{"formula": "Ta2Ni3(110)", "sg": "P4/nmm, #129", "case": "film 6.6 angstroms in thickness", "xc": "DFT-r2SCAN", "nearest-neighbor distance averaged over all atoms [Å]": 2.491, "separation of the film's two opposite outermost atomic planes [Å]": 4.428, "shortest interatomic distance [Å]": 2.470}
{"formula": "WPd2Pt", "sg": "Fmmm, #69", "xc": "RPA@r²SCAN", "formation energy referenced to the I4/mmm phases of WPd3 and WPt3 [meV/atom]": -23.84}
{"formula": "Mg2HgZn3S6", "sg": "Cm, #8", "case": "neutral sulfur vacancy (VS) (next to 1 Hg, 2 Mg and 1 Zn), 36-atom simulation cell", "xc": "DFT-HSE06", "calculated largest energy gap near the Fermi level [eV]": 3.094, "calculated energy gap between occupied and unoccupied states [eV]": 3.094}
{"formula": "InAl5", "sg": "P4/mmm, #123", "xc": "HSE03", "density of states within about 0.2 eV of the Fermi energy [states/eV per atom]": 0.379}
{"formula": "Ge5Si(100)", "sg": "P21, #4", "case": "H-passivated thin film, t = 11.8 Å", "xc": "DFT-PBEsol", "ionization energy [eV]": 4.8}
{"formula": "Pt2SSe3", "sg": "P21/m, #11", "case": "two-dimensional crystal, 1L", "xc": "r²SCAN+SOC", "ionization energy [eV]": 5.9}
{"formula": "MnFe2Pt2Ni", "sg": "P4/mmm", "case": "Al substituting for Fe (site 3 of 3), 1 in 16", "xc": "DFT-r2SCAN", "remark": "not the ground state", "energy of substitution [eV]": -1.5}
{"formula": "WTiC2", "sg": "P31m", "case": "(10-10) surface, 5.9 Å film", "xc": "DFT-PBEsol", "density of states within about 0.2 eV of the Fermi energy [states/eV per atom]": 0.681}
{"formula": "In2Ga3Al2Sb7", "sg": "Imm2, #44", "case": "neutral antimony vacancy (VSb) (site 3 of 7), 28-atom simulation cell", "xc": "DFT-PBEsol", "calculated energy gap between occupied and unoccupied states [eV]": 0.000}
{"formula": "HfNb2Te6", "sg": "C2/m, #12", "xc": "rev-vdW-DF2", "density of states within about 0.4 eV of the Fermi energy [states/eV per atom]": 0.575}
{"formula": "KGa3", "sg": "F222, #22", "case": "substitutional lead impurity at the gallium site (PbGa) (4-fold site), substitution level 1/18", "xc": "DFT-r2SCAN", "energy of substitution [eV]": 1.1}
{"formula": "cobalt metagermanate", "sg": "C2/c, #15", "xc": "DFT-r2SCAN", "remark": "doubtful: the cell isn't fully relaxed", "largest on-site spin moment [μB]": 2.654, "experimental value": "ordered moment = 2.86 μB (single crystal, for Co, 3 K, single-crystal neutron diffraction)"}